DFT results

[r²SCAN+rVV10] Ag2HfTe3 in C2/m: bulk elastic modulus = 42 GPa
[r²SCAN] Ag2MgSiSeS3 in Cm: formation enthalpy = -0.72 eV atom⁻¹
[linear response in r²SCAN] ZrNb2C3 in P-3m1: electron-phonon coupling strength = 0.71
[phonons alone in r²SCAN, at 300 K] rammelsbergite (NiAs2) in Pnnm: r2SCAN electron mean free path at 300 K, including any spin-orbit correction = 12.4 nm, ρph(300 K) = 16.03 μΩ-cm
[r²SCAN] LaCuTeS in P21/c: crystallographic density Dx = 6.33 g/cc, decomposition energy (negative if stable) = -10 meV atom⁻¹, cohesion energy = 4.77 eV atom⁻¹
[r²SCAN] wurtzite CdO: formation enthalpy = -1.18 eV atom⁻¹; vs measured: CdO (fcc, Fm-3m): formation enthalpy -258.2 kJ/mol (298 K)
[r²SCAN] La3Pt4Zn4 in Immm: formation enthalpy = -0.97 eV atom⁻¹
[r²SCAN+U] DyFeO3 in Pnma (remark: without LO-TO splitting): highest-frequency Γ mode without LO–TO splitting = 654 cm⁻¹; vs measured: highest zone-centre phonon 639 cm⁻¹ (orthorhombic perovskite, Pnma setting, Raman measurement quoted from earlier work)
[r²SCAN+U] FeP3O9 in Cc, (130) surface (remark: may be polar): surface energy γ = 1.04 J m⁻²
[r²SCAN] K3Tl3Bi2 in Cmcm: average volume per atom = 38.2 A^3/atom
[r²SCAN] Nd2Mn3FeSi4 in P-4m2: crystallographic density Dx = 6.01 g/cc, decomposition energy (negative if stable) = -1 meV atom⁻¹, density of states at the Fermi level = 0.20 per eV per atom
[r²SCAN] pyrite-type MgTe2: lattice thermal conductivity along the most conductive direction at 300 K (BTE, r2SCAN) = 4.01 W/mK, relative increase in r²SCAN κ_lat at T = 300 K on removing phonon-isotope scattering = 10.8 %
[spin-polarised G₀W₀@r²SCAN (with PBEsol+U's spin-orbit coupling added)] TiV2O4 in Fd-3m, start: r²SCAN: r2SCAN+G0W0 band gap with SOC = 1.38 eV, CBM spin splitting (G0W0+SOC, r²SCAN starting point) = 0.00 eV, energy of the lowest unoccupied d level above the conduction band minimum (G0W0 on r2SCAN, with SOC) = 0.00 eV
[r²SCAN+U] Mg3Mn2O7 in Cmc21: formation enthalpy = -2.44 eV atom⁻¹
[r²SCAN+rVV10] SrCe(PO4)2 in C2/m: formation enthalpy = -3.05 eV atom⁻¹
[r²SCAN] Li2PdGa in F-43m: calculated bandgap energy = 0.00 eV
[BSE on r²SCAN] BaAl2Sb2O7 in R32: linear dichroism at the O 1s absorption edge = 1.73 Mb, redshift of the first oxygen K-edge peak from the conduction band onset by the Bethe-Salpeter equation = 1.7 eV
[r²SCAN+U] MnFeGaO4 in Imma: largest atom-resolved magnetic moment = 3.99 Bohr magnetons, magnetisation μ0M = 0.00 T, FM stabilisation energy against the most favourable competing order = -120 meV per magnetic atom; vs measured: MnFeGaO4 (spinel, Fd-3m): saturation moment per atom 0.119 μB (quenched)
[r²SCAN with independent particles and HSE06's gap, where absorption reaches 1 per μm] LuZn3As3 in P63/mmc, gap: HSE06, wavelength: 589, thickness: 500 (remark: by direct transitions alone, 1.03 eV above the indirect gap): photon energy at α = 1 × 10⁴ cm⁻¹ = 1.85 eV
[r²SCAN] Ca6ZrO8 in Fm-3m: lattice thermal conductivity along the most conductive direction at 300 K (BTE, r2SCAN) = 7.47 W/mK
[Boltzmann equation in PET-MAD, on a structure that the potential relaxed and DFT didn't] Al4TiO8 in C2/m, temperature: 300: relative coherence contribution to the lattice thermal conductivity at 300 K (BTE, machine-learned potential) = 5.50 %, Γ_4ph/Γ_total of heat-carrying modes (300 K, BTE, ML potential) = 7.7 %, thermal-conductivity-weighted median phonon mean free path at 300 K from the BTE with a machine-learning interatomic potential = 21.8 nm, κL along a at 300 K (MLIP, BTE) = 7.75 W/mK, MLIP-based phonon thermal conductivity in the b direction at 300 K from Boltzmann transport theory = 25.42 W/mK, lattice thermal conductivity along [001] at 300 K obtained by solving the BTE with MLIP force constants = 10.00 W/mK
[r²SCAN] CaBe2Te3 in Cc, (001) surface: surface energy γ = 0.28 J m⁻²
[GGA-PBEsol] Chevrel-phase NdMo6Se8: current spin polarisation (positive for majority spin) = 0.00 %, plasma frequency anisotropy ωp,max/ωp,mid = 1.57
[r²SCAN] AgInSnS4 in Imma: calculated bandgap energy = 0.92 eV